| formula | symmetry | case | method | remark | result | experimental value |
|---|---|---|---|---|---|---|
| Ga₇GeO₁₂ | R-3 | - | r²SCAN | - | ΔEf -1.86 eV/atom | - |
| CoAlO₃ | R-3 | temperature: 300, grain: 20 | Boltzmann equation in r2SCAN | - | κl,avg (300 K, phonon BTE, r2SCAN) 43.21 W/(m K); lowest directional κL at 300 K (r2SCAN, phonon BTE) 41.82 W/(m K); max/min LTC anisotropy at 300 K (DFT-r2SCAN + BTE) 1.05; mean fractional phonon linewidth at T = 300 K from r²SCAN Boltzmann transport calculations 0.47 %; coherence fraction κC/(κP + κC) at 300 K from r2SCAN BTE calculations 0.56 %; direction-averaged κL (r2SCAN, 300 K, 20 nm grains) 11.7 W/(m K) | - |
| Ti₂RuRh | Fm-3m | - | PBEsol | - | shear modulus G 68 GPa; tensile modulus 184 GPa | - |
| Sc2O3 | P-3m1 | - | r²SCAN | - | high-frequency dielectric constant 4.72; frequency of the lowest-lying optic mode at the zone centre 189 cm^-1; maximum zone-center phonon frequency with LO-TO splitting 755 cm^-1 | Sc2O3 (Ia-3): electronic permittivity = 4 (from n squared) |
| Dy₂IrAu | Fm-3m | - | r²SCAN | - | atomic volume 21.1 Å³ per atom | - |
| Cs₂ZnTiO₄ | I-4 | - | r²SCAN | - | mass density 4.89 g/cm3; formation energy ΔEcp relative to the most competing phases 5 meV per atom; cohesion energy 4.73 eV/atom | - |
| InGa₂N₃ | Cmc2₁ | - | HSE06 | - | calculated minimum direct energy gap 2.19 eV; mass density 6.52 g/cm3; formation energy ΔEcp relative to the most competing phases 38 meV per atom | - |
| BeGeN2 | Pna21 | - | r2SCAN, at 300 K with vibrations | - | r2SCAN volume at 300 K including vibrational effects 9.29 Å³ per atom | - |
| Sm3MgAlS7 | P63 | - | HSE06 | 4f moments left out | net spin moment 0.00 Bohr magnetons per atom | - |
| GdMgRuB₆ | Pbam | - | r²SCAN | - | bulk modulus 204 GPa | - |
| Bi₂Te₃ (bismuth(III) telluride) | Fddd | - | HSE06 | - | ΔEf -0.24 eV/atom | Bi2Te3 (R-3m): formation enthalpy = -77.4 kJ/mol (298 K) |
| Mn₃NbO₈ | P1 | - | HSE06 | the magnetic order is undecided | net spin moment 0.17 Bohr magnetons per atom | - |
| Rb2GaAlSn4 | Cc | - | r²SCAN | - | bulk modulus 36 GPa | - |
| TlPb6BiNiSi6O21 | R-3 | - | r²SCAN | - | ΔEf -2.15 eV/atom | - |
| Cs₂Hf₆O₁₃ | C2/m | temperature: 300 | Boltzmann equation in the hybrid HSE06 | - | HSE06-BTE ⟨κl⟩ at 300 K 4.58 W/(m K); lattice contribution to the thermal conductivity at 300 K, minimized over direction (Boltzmann equation, HSE06 hybrid functional) 2.52 W/(m K); highest-to-lowest directional ratio of lattice thermal conductivity κl at 300 K obtained by solving the BTE with HSE06 2.69; average phonon linewidth-to-frequency ratio at 300 K from the Boltzmann transport equation with HSE06 1.64 %; relative coherence contribution to the lattice thermal conductivity at 300 K (BTE, HSE06) 6.36 % | - |
| Y₂Cu₃Zn₈Al₆ | R-3m | - | PBEsol | - | net spin moment 0.00 Bohr magnetons per atom | - |
| Y2RhAg | Fm-3m | - | PBEsol | - | net spin moment 0.00 Bohr magnetons per atom | - |
| Hg₃TeO₆ | Ia-3d | - | r2SCAN+rVV10 | - | mass density 8.98 g/cm3; formation energy ΔEcp relative to the most competing phases 62 meV per atom; cohesion energy 2.88 eV/atom | - |
| LaCu2O4 | I41/a | - | r2SCAN+U | - | shear modulus G 53 GPa; tensile modulus 142 GPa | - |
| AgBiTi₂O₆ (2-1-13) | R3 | - | r²SCAN | - | surface energy σ 0.92 J m⁻² | - |
| InS (indium(II) sulfide) | P6₃/mmc | - | r²SCAN | - | atomic volume 27.5 Å³ per atom | InS (Pnnm): volume = 23.29 Å³/atom (diffraction) |
| ThHO | F-43m | - | r²SCAN | - | mass density 9.58 g/cm3; formation energy ΔEcp relative to the most competing phases 163 meV per atom; cohesion energy 5.91 eV/atom; DOS at the Fermi level 0.59 per eV per atom | - |
| LaGaAlN₃ | Cc | - | r²SCAN | - | bulk modulus 155 GPa | - |
| ZrRuOsSn | F-43m | temperature: 300 | Boltzmann equation in r2SCAN+rVV10 | - | average κ_lat (r2SCAN+vdW, 300 K) 19.4 W/(m K); lowest directional κL at 300 K (r2SCAN, phonon BTE) 19.42 W/(m K); max/min LTC anisotropy at 300 K (DFT-r2SCAN + BTE) 1.00; mean fractional phonon linewidth at T = 300 K from r²SCAN Boltzmann transport calculations 0.27 %; coherence fraction κC/(κP + κC) at 300 K from r2SCAN BTE calculations 0.57 % | - |
| Hg₄Sn₃ | R-3m | - | r²SCAN | - | root mean square Fermi velocity 12.28 10⁵ m/s; unscreened plasma frequency along a 8.38 eV; Drude plasma frequency for E ∥ b 8.38 eV; c-axis plasma frequency 7.55 eV | - |
| BeAl₄S₇ | C2 | - | r²SCAN | - | ΔEf -1.24 eV/atom | - |
| K₂SrSnSeS₃ | Cc | - | r²SCAN | - | atomic volume 28.5 Å³ per atom | - |
| HgGa₂Si₆Se₂ | R-3m | - | HSEsol | - | ΔEf -0.22 eV/atom | - |
| Mg₃VO₄ | R-3m | - | r2SCAN+U | - | mass density 4.12 g/cm3; formation energy ΔEcp relative to the most competing phases 0 meV per atom | - |
| ReOs₆Ir | Pmm2 | - | r²SCAN | - | TD-DFT reflectivity R at λ = 58.4 nm 43.0 %; TD-DFT reflectivity R at λ = 30.4 nm 1.51 %; attenuation length at a wavelength of 58.4 nm from time-dependent DFT 3.4 nm; attenuation length at a wavelength of 30.4 nm from time-dependent DFT 21.3 nm | - |
| Ca₃Ta₂Nb₂O₈F₂ | P2₁/m | - | r²SCAN | - | ΔEf -3.15 eV/atom | - |
| Ru₂B₃ | P6₃/mmc | - | r²SCAN | - | ΔEf -0.25 eV/atom | - |